DFT results

With DFT-r2SCAN, we obtain for WReSe$_{2}$Te$_{2}$ (P3m1, no. 156) (remark: doubtful: it includes the strain energy of another functional's geometry) a formation energy of -0.11 eV/atom.

With MACE-MPA-0+D3(BJ) (machine-learned potential), we obtain for CsTlBrF2 (Imm2) (+1% uniaxial strain along [001]) an energy relative to the unstrained cell of 0.119 meV/atom and a uniaxial stress, positive in tension of 0.136 GPa.

With DFT (LDA), we obtain for Au$_{4}$AgIn$_{2}$Sn (Pmm2, no. 25) (uniaxially strained by -1.5% along [100]) a computed band gap of 0.00 eV.

Calculations on osmium monosilicide (Pm$\bar{3}$m, no. 221) with PET-OMat-S (machine-learned potential) (remark: without LO-TO splitting) yield a highest zone-center phonon of 222 cm-1.

With DFT-r2SCAN, we obtain for TaVP2 (C2) (-1% biaxial strain in the (001) plane) an energy relative to the unstrained cell of 4.258 meV/atom and a mean in-plane stress, positive in tension of -4.658 GPa.

Calculations on rock-salt lead(II) selenide with DFT-PBE yield a volume of 30.0 Å³/atom. In the lab, it shows a volume of 28.45 Å³/atom (120 K, diffraction).

With PET-OMat-S (machine-learned potential), we obtain for MgCdS2 (R3m) (+2% biaxial strain in the (0001) plane, other dimensions held) (remark: without LO-TO splitting) a highest zone-center phonon of 306 cm-1.

Calculations on iron(II) chloride (C2/m, no. 12) (uniaxially strained by +1% along [010]) with rev-vdW-DF2 (remark: not the ground state) yield a magnetic moment of 0.00 μB/atom. When unstrained FeCl2 (R-3m) is measured, the saturation moment per atom is 1.467 μB (single crystal, in a saturating field, 4.2 K, saturation magnetisation above the metamagnetic transition).

With DFT-r2SCAN, we obtain for NaCrSi$_{2}$O$_{6}$ pyroxene a largest spin moment on one atom of 2.870 μB. Experiment gives NaCrSi2O6 (C2/c) an ordered moment of 2.3 μB (for Cr).

Calculations on PbFCl-type zirconium oxysulfide with GW (G₀W₀@PBE) yield a computed band gap of 1.53 eV.

With DFT-PBEsol, we obtain for ordered InP$_{0.8}$Sb$_{0.2}$ (I$\bar{4}$, no. 82) a volume of 27.0 Å³/atom.

Calculations on Li$_{4}$MnCo$_{3}$O$_{8}$ (R$\bar{3}$m, no. 166) (biaxially strained by -2% in the (0001) plane) with DFT-PBE (remark: doubtful) yield a density of states within about 0.4 eV of the Fermi level of 0.270 states/eV per atom.